DFT results

sodium diselenide (Na₂Se₂) [P6₃/mmc] | r2SCAN+rVV10 | computed smallest direct gap 0.82 eV
Co₁₀Ge₃O₁₆ [R3̄m] | r2SCAN+U | computed smallest direct gap 2.46 eV
Ba5(BO3)3(CN) [C2221] | r²SCAN | computed smallest direct gap 3.85 eV
CuAu-ordered CuAlSe2 [P-4m2] | r2SCAN+rVV10 | computed smallest direct gap 1.53 eV [measured: CuAlSe2 (I-42d): band gap 2.67 eV (295 K)]
SmZn₃P₃ [P6₃/mmc] | r²SCAN (remark: 4f levels left out) | computed smallest direct gap 1.33 eV
ScCrTeO6 [P-31c] | r2SCAN+U | computed smallest direct gap 2.86 eV | computed band gap with SOC 2.77 eV
Mo3Te4Se2 [P-6m2] | r2SCAN+rVV10 | computed smallest direct gap 0.41 eV | computed band gap with SOC 0.29 eV
BaMo2O4(PO4)2 [P21/c] | r²SCAN | computed smallest direct gap 3.35 eV
MgNiF6 [R-3] | r2SCAN+U | computed smallest direct gap 2.48 eV
strontium hydride iodide (SrHI) [P4/nmm] | r2SCAN+rVV10 | computed smallest direct gap 3.70 eV | computed band gap with SOC 3.51 eV
BaIn₂Te₄ [Cccm] | r2SCAN+rVV10 | computed smallest direct gap 1.40 eV | computed band gap with SOC 1.05 eV
PtAuF6 [P-1] | r²SCAN | computed smallest direct gap 1.21 eV | computed band gap with SOC 0.88 eV
LaSi3N5 [P212121] | r²SCAN | computed smallest direct gap 3.84 eV [measured: optical gap 4.5 eV (as the onset of absorption, at an unstated temperature, by diffuse reflectance)]
Hf₂N₂Se [P6₃/mmc] | r²SCAN | computed smallest direct gap 2.20 eV | computed band gap with SOC 0.91 eV
samarium(III) bromide (SmBr₃) [Cmcm] | r2SCAN+rVV10 (remark: 4f levels left out) | computed smallest direct gap 3.23 eV
K2Cu(CO3)2 [Fdd2] | r²SCAN | computed smallest direct gap 1.90 eV
Ba2LaGaS5 [P-1] | r2SCAN+rVV10 | computed smallest direct gap 2.73 eV
LaMn2SiN [Cmcm] | r²SCAN | computed smallest direct gap 0.21 eV
NiCr₂Se₄ [C2/m] | r²SCAN | computed smallest direct gap 0.37 eV
Mn4P6ON12 [I-43m] | r²SCAN | computed smallest direct gap 3.04 eV
YAlTeO₆ [P3̄1c] | r²SCAN | computed smallest direct gap 4.58 eV | computed band gap with SOC 4.49 eV
Ba₃Ge₆O₁₂N₂ [P3̄] | r²SCAN | computed smallest direct gap 4.18 eV
LiHSO4 [P21/c] | r2SCAN+rVV10 | computed smallest direct gap 6.91 eV
Sr₂CrWO₆ [I4/mmm] | r2SCAN+U | computed smallest direct gap 0.87 eV | computed band gap with SOC 0.73 eV